First-principles data

C1 Ge4 Sn1 in P3m1, No. 156 by PET-MAD-S 1.6 (machine-learned potential) => polycrystalline shear modulus in the Voigt-Reuss-Hill approximation 33.71 GPa, Young's modulus (Voigt–Reuss–Hill average) 86.94 GPa, stiffness matrix element C11 102.7 GPa, stiffness matrix element C12 44.02 GPa, stiffness matrix element C13 45.36 GPa, stiffness matrix element C33 154.5 GPa
Bi6 O12 W1 in R-3, No. 148, sheared by +1.5% between the [1-100] and [11-20] axes by r2SCAN => ε(0) 51.1
Au1 Cu1 Hg1 S4 Si1 in I-4, No. 82 by PET-OMAD-S (machine-learned potential) (remark: without LO-TO splitting) => highest optical phonon frequency at Γ 481 1/cm
D03 Fe₃Ge by PBEsol => DOS within ~0.2 eV of E_F 0.760 states/eV per atom, Fermi velocity averaged over the Fermi surface 2.700 10⁵ m/s, spin polarization near the Fermi level -19.05 %, largest local magnetic moment (spin contribution) 2.564 Bohr magnetons; vs expt.: Fe3Ge (Pm-3m): ordered moment = 2.2 μB (for Fe, magnetization and Mossbauer spectroscopy)
Cu1 Pt1 in Pmma, No. 51 by rev-vdW-DF2 (remark: doubtful: it includes the strain energy of another functional's geometry) => formation energy -0.10 eV per atom
As1 Nb1 Sb3 Ta3 in Cm, No. 8 by MS1 => DOS within ~0.2 eV of E_F 0.241 states/eV per atom
Ag1 Al4 in R-3m, No. 166, +2% [11-20] uniaxial strain by EAM (force field) => E(ε) − E(0) 1.390 meV per atom, σ (uniaxial, tension positive) 1.216 GPa
Pt2 Si1 Ti3 in P4/mmm, No. 123 by HSEsol => B_0 206 GPa